DFT results

Crystal  Space group  Case  Method  Remark  net spin moment [μB/atom]  measured
FeMn2Te4  No. 12  -  PBEsol  -  1.08  -
Ba2CuSi2O7  No. 113  -  PBEsol  -  0.08  -
Ru2Co4Ag  No. 160  on the lattice of Ru2Co4Cu  optPBE-vdW  -  0.72  -
Co2Pt  No. 63  -2.4% uniaxial strain along [100]  PBEsol  -  1.28  -
W2CoPtNi2  No. 99  -  r2SCAN  -  0.36  -
Fe7Ni  No. 65  +3.6% biaxial strain in the (001) plane  PBEsol  -  2.08  -
K2VI5Br  No. 107  -  r2SCAN  -  0.11  -
CrRh3  Pm-3m  -  r2SCAN+SOC  -  0.43  -
TiMn2S6  P-3m1  -  HSE06  -  0.67  -
B1 plutonium monoantimonide  -  +2.25% biaxial strain in the (001) plane  HSE06  -  2.49  unstrained PuSb (Fm-3m): saturation moment per atom 0.34 μB (single crystal, 5 K, SQUID magnetization)
Fe2PtAl3  No. 123  +2% uniaxial strain along [100], other dimensions held  PBEsol  -  0.09  -
MgRh4CoGa2  No. 123  -  LDA (VWN)  -  0.38  -
GdHgGa  No. 194  -  OFR2  -  2.48  -
TiVSn2S8  No. 164  -3.6% biaxial strain in the (0001) plane, other dimensions held  LDA  -  0.08  -
Co3Al2  R-3m  -  r2SCAN  -  0.68  -
Sr2NiSeO6  No. 87  -  HSE06  not the ground state  0.20  -